Simulation summary

gallium aluminum bismuth antimonide Ga₃Al₂Bi₃Sb₂ (C2, no. 5), ε_biax = +2.4% in the (001) plane, all other strains zero / vdW-DF-cx / theoretical VBM–CBM gap: 0.0 eV
SrMgS₂O₈ (R-3, no. 148) / PBEsol+D3(BJ) / V/N: 11 Å3/atom
lanthanum silver oxide La₂Ag₂O₅ (C2/m, no. 12) / SevenNet-l3i5 (machine-learned potential) / Hill shear modulus: 31.82 GPa / polycrystalline Young's modulus (Hill): 85.47 GPa / polycrystalline Poisson's ratio ν (Hill average): 0.343 / isotropic aggregate VP: 4.448 km/s / isotropic aggregate VS: 2.174 km/s / ΘD (elastic): 290.2 K
La₂AsS (P4/mmm, no. 123) / N12 / ΘD (elastic): 293.9 K
indium gallium aluminum phosphide InGa₂Al₃P₆ (P3m1, no. 156) / PET-OMat-S (machine-learned potential) / Hill shear modulus: 43.18 GPa / polycrystalline Young's modulus (Hill): 108.6 GPa / single-crystal elastic constant C11: 135.3 GPa / single-crystal elastic constant C12: 49.11 GPa / single-crystal elastic constant C13: 35.47 GPa / single-crystal elastic constant C33: 159.5 GPa
ordered GaP₀.₇₅Sb₀.₂₅ (P3m1, no. 156) / rMS-RPBEl / V/N: 23 Å3/atom
strontium oxide SrO (P6₃/mmc, no. 194) / TASK / theoretical VBM–CBM gap: 4.9 eV [experiment: SrO (Fm-3m): band gap 5.7 eV]
ScAg5 (P4/mmm) / HSE06 / theoretical VBM–CBM gap: 0.0 eV
Cs2Na2HgAs2 (R-3m) / r2SCAN+D3(BJ) / E_form: -0.5 eV per atom
LiTiRhPb intermetallic (F-43m, no. 216) / DD-RSH-CAM / theoretical VBM–CBM gap: 1.2 eV
ordered InAs₀.₂Sb₀.₈ (I-4m2, no. 119) / r²SCAN (remark: without LO-TO splitting) / highest optical phonon frequency at Γ: 198 cm^-1
SrCaCdGa intermetallic (F-43m, no. 216) / HSEsol / theoretical VBM–CBM gap: 0.0 eV